Crystal	Symmetry	Case	Theory	Remark	Result	observed
NaCd3	Fm-3m, No. 225	-	MACE-MPA-0 (machine-learned potential)	-	B_0 28 GPa	-
SnSi7	Amm2, No. 38	V_Sn^×, cell size N_atoms = 32	PBEsol	-	average outward breathing displacement of the defect's nearest neighbours -0.383 Å; greatest distance moved by any host atom 0.681 Å	-
(11-20)-oriented GaAlAsSb surface	P3m1, No. 156	4.2-Å-thick slab	PBE	-	surface energy σ 0.38 J/m^2	-
CrB-type CaSi	-	-	PET-MAD-S 1.6 (machine-learned potential)	-	average volume per atom 23.8 A^3/atom	volume = 24.22 Å³/atom (diffraction)
PbZnSeTe	R3m, No. 160	-	PET-MAD-S 1.6+D3(BJ) (machine-learned potential)	without LO-TO splitting	highest Γ-point phonon frequency 223 cm-1	-
WMoS3Se	Pm, No. 6	freestanding sheet, thickness of 2 layers	vdW-DF-cx	doubtful	EA 4.36 eV	-
PbGeCl6	P312, No. 149	-	MACE-MPA-0+D3(BJ) (machine-learned potential)	-	average volume per atom 31.4 A^3/atom	-
VFeCoSi	F-43m	(110) surface, 6.0 Å film	PBE	-	average nearest-neighbor distance ⟨d_NN⟩ 2.373 Å; z_max − z_min of the slab's atomic positions 4.054 Å; shortest interatomic contact 2.314 Å	-